Computed values

formula & symmetry & experimental value & functional & V/N [A^3/atom] \\
\hline
cubic strontium dichloride & - & volume = 28.23 Å³/atom (diffraction) & DFT-PBE & 29.2 \\
SrCs$_3$ & Pm$\bar{3}$m, no. 221 & - & DFT-PBEsol & 87.5 \\
ordered NiGe$_{0.25}$Si$_{0.75}$ & R3, no. 146 & - & DFT-PBE & 12.1 \\
alpha-zirconium & - & volume = 23.28 Å³/atom (diffraction) & EAM (force field) & 23.2 \\